DFT results

r2SCAN meta-GGA predicts that Ru2NiCu2Al5 (Cm) has an electronic density of states near the Fermi level (within about 0.2 eV) of 0.395 states/eV per atom. HSE06 hybrid DFT predicts that UCu₂Si₂ (P4/nmm) (+1% biaxial strain in the (100) plane) has an electronic density of states near the Fermi level (within about 0.2 eV) of 0.234 states/eV per atom, a spin polarization P close to the Fermi level of 29.90 % and a maximum atom-resolved spin moment of 2.012 μB. In the lab, unstrained UCu2Si2 (I4/mmm) shows an ordered moment of 2 μB (for U, neutron powder diffraction). r2SCAN meta-GGA gives Gd₃Pb₇ (Cmmm) an electronic density of states near the Fermi level (within about 0.2 eV) of 0.437 states/eV per atom, a spin polarization P close to the Fermi level of -3.41 % and a maximum atom-resolved spin moment of 7.192 μB. GGA-PBEsol predicts that Ag₄Ni₄Bi (I4/mmm) has an electronic density of states near the Fermi level (within about 0.2 eV) of 0.975 states/eV per atom, a spin polarization P close to the Fermi level of -6.92 %, an isotropic shear modulus μ (Hill approximation) of 38.31 GPa, a Young's modulus (Voigt–Reuss–Hill average) of 104.9 GPa, an elastic constant C11 of 200.3 GPa and an elastic constant C12 of 81.66 GPa. r2SCAN meta-GGA gives TiMo₅ (P3̄m1) an electronic density of states near the Fermi level (within about 0.2 eV) of 0.504 states/eV per atom. GAM predicts that Y₅ScGa₂O₂ (Amm2) has an electronic density of states near the Fermi level (within about 0.2 eV) of 0.780 states/eV per atom. BEEF-vdW gives PtAgIr₆ (P4/mmm) an electronic density of states near the Fermi level (within about 0.2 eV) of 1.629 states/eV per atom. HSE06+D3(BJ) predicts that HgF (F-43m) has an electronic density of states near the Fermi level (within about 0.2 eV) of 0.316 states/eV per atom and an average Fermi velocity of 7.810 10⁵ m/s. r2SCAN meta-GGA predicts that HfCo6Sn (P4/mmm) has an electronic density of states near the Fermi level (within about 0.2 eV) of 0.657 states/eV per atom, a spin polarization P close to the Fermi level of -28.03 % and a maximum atom-resolved spin moment of 1.637 μB. r2SCAN meta-GGA predicts that ZrAgSi (I4/mmm) has an electronic density of states near the Fermi level (within about 0.2 eV) of 0.260 states/eV per atom. r2SCAN meta-GGA gives V₂Fe (P3̄m1) an electronic density of states near the Fermi level (within about 0.2 eV) of 0.454 states/eV per atom. optB88-vdW gives 2H-TaSe₂ (-3% uniaxial strain along [11-20]) an electronic density of states near the Fermi level (within about 0.2 eV) of 0.811 states/eV per atom. GGA-PBEsol predicts that MgRh₄CoGa₂ (P4/mmm) has an electronic density of states near the Fermi level (within about 0.2 eV) of 0.783 states/eV per atom, a spin polarization P close to the Fermi level of -59.33 % and a maximum atom-resolved spin moment of 1.968 μB. DFT-LDA predicts that CrB-type VB (-1.5% uniaxial strain along [100]) has an electronic density of states near the Fermi level (within about 0.2 eV) of 0.311 states/eV per atom and an average Fermi velocity of 4.084 10⁵ m/s. GGA-PBEsol predicts that LaNiGe (P63/mmc) has an electronic density of states near the Fermi level (within about 0.2 eV) of 1.065 states/eV per atom. GGA-PBEsol gives Bi₂O₂Te (I4/mmm) an electronic density of states near the Fermi level (within about 0.2 eV) of 0.058 states/eV per atom, an isotropic shear modulus μ (Hill approximation) of 38.13 GPa, a Young's modulus (Voigt–Reuss–Hill average) of 98.77 GPa, an elastic constant C11 of 146.2 GPa, an elastic constant C12 of 74.94 GPa and an elastic constant C13 of 49.32 GPa. LAK predicts that CoNi₂Al₃ (P4/mmm) (on the lattice of CoNi2Ga3) has an electronic density of states near the Fermi level (within about 0.2 eV) of 0.389 states/eV per atom. r²SCAN+SOC predicts that LaCoIr (Imma) (at 5 GPa) has an electronic density of states near the Fermi level (within about 0.2 eV) of 0.896 states/eV per atom. r²SCAN+SOC predicts that TiNbMo₅ (Fmm2) has an electronic density of states near the Fermi level (within about 0.2 eV) of 0.762 states/eV per atom. r2SCAN meta-GGA gives LaAgPb₂Al (I4̄m2) (on the lattice of LaAgGa2Al) an electronic density of states near the Fermi level (within about 0.2 eV) of 0.400 states/eV per atom. GGA-PBEsol predicts that Hg₅S₃SeTe (R3m) (remark: doubtful) has an electronic density of states near the Fermi level (within about 0.2 eV) of 0.356 states/eV per atom. WC predicts that tetragonal BaCoS₂ has an electronic density of states near the Fermi level (within about 0.2 eV) of 0.964 states/eV per atom, a spin polarization P close to the Fermi level of -45.78 % and a maximum atom-resolved spin moment of 1.470 μB. In the lab, it shows an ordered moment of 3 μB (for Co, roughly, by neutron diffraction, on a powder). rev-vdW-DF2 gives Hf₂TiSe₄Te₂ (Cm) an electronic density of states near the Fermi level (within about 0.2 eV) of 0.281 states/eV per atom. GGA-PBEsol gives Zr₃TiAs₄ (P3m1) (at 5 GPa) an electronic density of states near the Fermi level (within about 0.2 eV) of 0.314 states/eV per atom. HSE06 hybrid DFT gives Au5SnSb (P4/mmm) an electronic density of states near the Fermi level (within about 0.2 eV) of 0.274 states/eV per atom. HISS predicts that Fe₆PtPdNi₂ (P4mm) (-4.5% biaxial strain in the (001) plane) (remark: doubtful: the run may have ended in a false, metastable or unconverged electronic or spin state) has an electronic density of states near the Fermi level (within about 0.2 eV) of 0.331 states/eV per atom and a spin polarization P close to the Fermi level of -40.83 %. LDA (VWN) gives HfNb₂P (Cmcm) an electronic density of states near the Fermi level (within about 0.2 eV) of 0.464 states/eV per atom. r²SCAN+SOC predicts that Ta₆V₂Pd (Immm) (+1.5% uniaxial strain along [010], other dimensions held) has an electronic density of states near the Fermi level (within about 0.2 eV) of 0.890 states/eV per atom. PBEsol+SOC gives Co₂AgCu₂In (P6̄m2) an electronic density of states near the Fermi level (within about 0.2 eV) of 1.195 states/eV per atom, a maximum atom-resolved spin moment of 1.438 μB and a maximum magnitude of the site-projected orbital moment of 0.170 μB. GGA-PBEsol gives YCoIn₅ (P4/mmm) (+2.4% uniaxial strain along [001], other dimensions held) an electronic density of states near the Fermi level (within about 0.2 eV) of 0.367 states/eV per atom, an energy relative to the unstrained structure of 4.997 meV per atom and a uniaxial tensile stress (negative in compression) of 3.028 GPa. GGA-PBEsol predicts that Pd₃In₂Sn₃ (R3̄m) (at 20 GPa) has an electronic density of states near the Fermi level (within about 0.2 eV) of 0.355 states/eV per atom. rev-vdW-DF2 predicts that Mg₂Sc₆O (Fm3̄m) (-1.5% biaxial strain in the (110) plane) has an electronic density of states near the Fermi level (within about 0.2 eV) of 1.067 states/eV per atom.